DFT results

We ran PBEsol on AuCd-type NbPt (+1.6% strain applied along the [001] axis) and found that its DOS near E_F (about ±0.2 eV) is 0.852 states/eV per atom, its Fermi-surface average of v_F is 4.035 10⁵ m/s, its strain energy is 4.164 meV per atom and its applied uniaxial stress (σ > 0 for tension) is 5.175 GPa.

We ran PET-OMAD-S (machine-learned potential) on Hg1 P1 Sb1 in P3m1 and found that its V/N is 23.2 Å3/atom.

When TiO2 in Pmn21 (on the lattice of HfO2) is calculated with HSE06, the calculated minimum direct band gap is 3.546 eV. Experiment gives unstrained TiO2 (anatase, I41/amd) a smallest direct gap of 3.5 eV.

When Ni7 Pt1 in Fm3̄m is calculated with AM05, the V/N is 11.0 Å3/atom.

We ran r2SCAN on ZrSnPtS6 in Cm and found that its hole effective mass (harmonic mean over directions) is 0.879 m₀.

We ran MACE-MPA-0+D3(BJ) (machine-learned potential) on chalcopyrite CdGeAs₂ (+3% strain applied along the [110] axis) and found that its strain energy is 3.552 meV per atom and its applied uniaxial stress (σ > 0 for tension) is 1.473 GPa.

We ran PET-OMAD-S (machine-learned potential) on Re3Ru5 in P-6m2 and found that its V/N is 13.8 Å3/atom.

When BaLaI5 in C2/c is calculated with r2SCAN+D3(BJ), the average high-frequency dielectric constant is 4.673 and the orientationally averaged refractive index in the long-wavelength limit is 2.162.

When Co1 Pt1 Se4 in P2/m (+3% strain applied along the [010] axis) is calculated with r2SCAN+rVV10, the a-axis lattice constant is 4.976 Å, the b-axis lattice constant is 3.730 Å, the length of lattice vector c is 6.236 Å, the density ρ is 8.177 g/cm³, the avg. NN distance r_NN is 2.403 Å and the shortest bond length from Co to its first coordination sphere is 2.368 Å.

When Cr1 Ta5 in C2/m (+2% strain applied along the [001] axis) is calculated with PET-OMat-S (machine-learned potential), the strain energy is 2.555 meV per atom and the applied uniaxial stress (σ > 0 for tension) is 2.438 GPa.

We ran PBEsol on KHF2 in R-3m (remark: without LO-TO splitting) and found that its highest phonon wavenumber at q = 0 (without LO–TO splitting) is 1580 cm⁻¹. As measured, KHF2 (I4/mcm) has a highest zone-centre phonon of 1450 cm⁻¹ (infrared absorption between 90 and 293 K).

When Ca3 S1 Te2 in P3̄m1 is calculated with LDA, the V/N is 26.9 Å3/atom.

When Mg4VO5 in I4/m is calculated with HSE06 (remark: not the ground state), the lowest zone-centre optic mode frequency (negative when imaginary) is 270.3 cm⁻¹.

When Cd1 Mg1 S1 Se1 in P3m1 is calculated with HSE06, the calculated minimum direct band gap is 2.758 eV.

We ran HISS on Au2 Cu1 Pt1 in Cmmm and found that its V/N is 15.6 Å3/atom.

When Ba1 Bi2 S4 in R3̄m is calculated with mBEEF (remark: doubtful: it includes the strain energy of another functional's geometry), the heat of formation is -0.85 eV per atom.

When Al1 Ba2 Co1 in R3m (cell parameters taken from Ba₂CoGa) is calculated with r2SCAN+rVV10, the DOS near E_F (about ±0.2 eV) is 1.108 states/eV per atom and the Fermi-surface average of v_F is 2.055 10⁵ m/s.

We ran r2SCAN+rVV10 on Br1 I1 Ni1 Se6 in P1 (remark: doubtful) and found that its hole effective mass (harmonic mean over directions) is 1.584 m₀.

When ε-NiIn is calculated with PET-OMat-S (machine-learned potential) (remark: without LO-TO splitting), the highest phonon wavenumber at q = 0 (without LO–TO splitting) is 233 cm⁻¹.

When tetragonal Cu₂CdGeSe₄ (+0.8% strain applied along the [100] axis) is calculated with HSE06, the calculated minimum direct band gap is 0.856 eV. When unstrained Cu2CdGeSe4 (α, stannite type, I-42m) is measured, the band gap is 1.2 eV.

When Au1 Mg1 Pt1 Sc1 in F4̄3m is calculated with PBEsol, the DOS near E_F (about ±0.2 eV) is 0.487 states/eV per atom, the Fermi-surface average of v_F is 7.959 10⁵ m/s, the G_VRH is 39.99 GPa, the Hill Young's modulus E_H is 108.4 GPa, the elastic modulus C11 is 154.0 GPa and the elastic modulus C12 is 110.0 GPa.

We ran r2SCAN on Ba3 La1 O4 in C2/m (-4.5% isotropic strain within the (001) plane) and found that its a-axis lattice constant is 12.19 Å, its b-axis lattice constant is 3.634 Å, its length of lattice vector c is 6.935 Å, its density ρ is 6.771 g/cm³, its avg. NN distance r_NN is 2.541 Å and its shortest bond length from La to its first coordination sphere is 2.457 Å.

When C4 Cs2 K1 Pt2 Rb1 in Cm (ε_biax = -3% in the (010) plane, all other strains zero) is calculated with HSE06, the calculated energy gap is 1.68 eV.

We ran PBEsol on Ta6Cr2MoCo3 in Immm and found that its polycrystalline longitudinal sound velocity is 5.082 km/s, its polycrystalline transverse sound velocity is 2.581 km/s and its Debye temperature from elastic constants is 353.4 K.